Computed values

Task: estimate the hybrid DFT (HSE06) result for In2S (No. 63) (-4.5% (001) biaxial strain, out-of-plane dimension fixed) (remark: without LO-TO splitting).
Answer: highest Γ-point phonon frequency 207 cm-1

Task: estimate the DFT (r2SCAN) result for LaAuZn2Ge (No. 44).
Answer: EPC constant λ 0.437 and electronic mean free path ℓ at 300 K 7.658 nm

Q: What does DFT (r2SCAN) give for YAuZnAl2 (No. 107)?
A: The DOS near E_F (about ±0.2 eV) is 0.347 states/eV per atom, the free-carrier plasma energy averaged over all directions is 5.561 eV, the unscreened plasma energy in the basal plane is 5.676 eV, the Drude ħω_p (c-axis component) is 5.323 eV, the (ρλ)_avg over directions is 13.35 10⁻¹⁶ Ω m² and the ρλ perpendicular to the c-axis is 12.88 10⁻¹⁶ Ω m².

Task: estimate the DFT-PBEsol result for MgCu2GeSe4 (No. 121) (+3% [001] uniaxial strain, lateral dimensions fixed).
Answer: energy difference ΔE with respect to the unstrained lattice 4.796 meV/atom and uniaxial stress σ (positive in tension) 2.255 GPa

Q: What does SCAN give for CsLiS (No. 166) (remark: doubtful: it includes the strain energy of another functional's geometry)?
A: The E_form is -1.20 eV per atom.

Task: estimate the DFT-PBEsol result for Sc4As3S (Cmmm).
Answer: DOS near E_F (about ±0.2 eV) 0.234 states/eV per atom

Task: estimate the hybrid DFT (HSE06) result for InAl4P3As2 (No. 44) (-3.6% biaxial strain parallel to (001)).
Answer: atomic volume 21.5 Å³ per atom

Task: estimate the HSE06+D3 result for SrCaI4 (P2/m) (+1% biaxial strain in the (100) plane).
Answer: theoretical minimum direct band gap 4.702 eV, energy difference ΔE with respect to the unstrained lattice 0.768 meV/atom and average in-plane normal stress (+ tensile, − compressive) 0.276 GPa

Task: estimate the DFT (LDA) result for RbAg3Te2 (P-3m1) (remark: doubtful: it relaxed to a cell whose proportions differ from the given one's by over 8%).
Answer: C13 18.83 GPa, C33 19.75 GPa, C44 21.87 GPa, Poisson's ratio ν_H in the Hill approximation 0.266, speed of sound (longitudinal, polycrystalline) 2.554 km s⁻¹ and transverse sound velocity v_t of the polycrystalline aggregate 1.442 km s⁻¹

Q: What does DFT (r2SCAN) give for delafossite PtCoO2 (+3% biaxial strain parallel to (10-10))?
A: The strain perpendicular to the (10-10) plane is -2.253 %.

Q: What does r²SCAN+SOC give for CsSnF3 (No. 161)?
A: The atomic volume is 23.3 Å³ per atom.
In experiments on CsSnF3 (P21/c), the volume is 22.72 Å³/atom (296 K, diffraction).

Task: estimate the hybrid DFT (HSE06) result for MnFeGa2 (No. 123).
Answer: net spin moment 1.57 μB/atom

Q: What does DFT (LDA) give for AlB4P3As2 (No. 160) (external pressure of 6 GPa)?
A: The atomic volume is 13.1 Å³ per atom.

Q: What does PET-OMat-S (machine-learned potential) give for ZrTiSi2 (No. 26)?
A: The G_VRH is 87.78 GPa, the Hill Young's modulus E_H is 217.9 GPa, the Poisson's ratio ν_H in the Hill approximation is 0.241, the speed of sound (longitudinal, polycrystalline) is 7.226 km s⁻¹, the transverse sound velocity v_t of the polycrystalline aggregate is 4.221 km s⁻¹ and the θ_D^el is 548.0 K.

Q: What does DFT-PBEsol give for OsP4 (No. 20)?
A: The E_form is -0.43 eV per atom.

Task: estimate the BEEF-vdW result for B20 RuGe (No. 198) (+1% [111] uniaxial strain).
Answer: lowest ω_opt(Γ) (< 0 if imaginary) 114.6 cm-1

Q: What does hybrid DFT (HSE06) give for MgZn2SbAs (C2/m) (remark: doubtful: it includes the strain energy of another functional's geometry)?
A: The E_form is -0.30 eV per atom.

Task: estimate the DFT-PBEsol result for Sr2AlO4 (No. 139).
Answer: incompressibility 122 GPa

Task: estimate the HISS result for zircon-type ScVO4 (No. 141) (external pressure of 8 GPa).
Answer: theoretical minimum direct band gap 5.122 eV
Experimentally, ScVO4 (I41/amd) at ambient pressure has an optical gap of 3.49 eV (77 K, lowest band of the luminescence excitation spectrum).

Q: What does SCAN give for ScPt2Sn (No. 123)?
A: The E_form is -0.95 eV per atom.

Task: estimate the DFT-PBEsol result for Sr2PdAg (R3m).
Answer: θ_D^el 140.5 K

Task: estimate the HSE12s result for MgScInGa (No. 47).
Answer: transverse sound velocity v_t of the polycrystalline aggregate 3.105 km s⁻¹ and θ_D^el 375.1 K

Q: What does DFT-PBEsol give for Mg2Si2P3Bi (No. 5)?
A: The incompressibility is 60 GPa.

Q: What does DFT-PBEsol give for VRhZn (No. 129) (-3% biaxial strain parallel to (001))?
A: The atomic volume is 13.0 Å³ per atom.